First-principles data

We ran r2SCANh on Ruddlesden-Popper Sr2SnO4 (space group I4/mmm, No. 139) and found that its calculated direct gap E_g^dir is 4.89 eV, its calculated density is 5.77 g/cm³ and its formation energy ΔE_cp relative to the most competing phases is 6 meV per atom. Experiment gives Sr2SnO4 (Cmce) an optical gap of 4.6 eV (roughly, at an unstated temperature, by optical absorption).

We ran HSE06 on F5 Ge1 O2 P1 (space group I212121, No. 24) and found that its calculated bandgap energy is 6.8 eV.